Calculated properties

| Crystal | Symmetry | Case | Method | Remark | Result | observed |
|---|---|---|---|---|---|---|
| AlB2-type CaSi2 | P6/mmm, No. 191 | - | r2SCAN-L | - | heat of formation -0.3 eV per atom | CaSi2 (R-3m): formation enthalpy -113 kJ/mol (give or take 0.017, at 298 K, from vapour pressures by Knudsen effusion) |
| Li2CdSnS3Se | Cm | - | DFT-r2SCAN | - | calculated band gap 2.1 eV | - |
| rhombohedral Ta2W3 | R-3m, No. 166 | - | PET-OMAD-S (machine-learned potential) | - | heat of formation -0.1 eV per atom | - |
| tetragonal HfGeN2O | I4mm, No. 107 | with the lattice vectors of HfZrN2O | MS2 | - | D(E) averaged from about 0.2 eV below to about 0.2 eV above E_F 0.074 states/eV per atom | - |
| MgAuZn | Pm | - | PET-MAD-S 1.6 (machine-learned potential) | - | G_H 22.72 GPa; E_Hill 62.47 GPa; Voigt-Reuss-Hill Poisson ratio ν_VRH 0.375; v_L (polycrystal) 3.444 km s⁻¹; transverse wave speed c_T in a polycrystalline solid 1.542 km s⁻¹; θ_D from the mean sound velocity 203.0 K | - |
| orthorhombic-I ZrO2 | Pbca | - | BEEF-vdW | - | volume 12 Å³ per atom | ZrO2 (P21/c): volume 11.73 Å³/atom (298 K, diffraction) |
| orthorhombic Pd2B | Pnnm, No. 58 | - | AM05 | - | D(E) averaged from about 0.4 eV below to about 0.4 eV above E_F 0.271 states/eV per atom | - |
| orthorhombic HfNbN | Pmn21, No. 31 | - | DFT-r2SCAN | - | D(E) averaged from about 0.2 eV below to about 0.2 eV above E_F 0.264 states/eV per atom; isotropically averaged Drude plasma energy 2.420 eV; direction-averaged resistivity scaling figure of merit (ρ_0λ) 38.02 10⁻¹⁶ Ω m² | - |
| tetragonal BaPt2As2 | I4/mmm, No. 139 | - | PET-OMAD-S (machine-learned potential) | without LO-TO splitting | highest-frequency Γ mode without LO–TO splitting 202 cm-1 | - |
| NbSe | P-6m2 | on the lattice of NbS | DFT-r2SCAN | - | D(E) averaged from about 0.2 eV below to about 0.2 eV above E_F 0.526 states/eV per atom; ⟨v_F⟩ 5.978 10⁵ m/s | - |
| tetragonal VAu3 | P4/nmm, No. 129 | - | MACE-MPA-0 (machine-learned potential) | doubtful: it relaxed to a cell whose proportions differ from the given one's by over 8% | heat of formation 0.0 eV per atom | - |
| orthorhombic ordered SnSe0.5Te0.5 | Pmmn, No. 59 | - | DFT (LDA) | - | D(E) averaged from about 0.2 eV below to about 0.2 eV above E_F 0.156 states/eV per atom | - |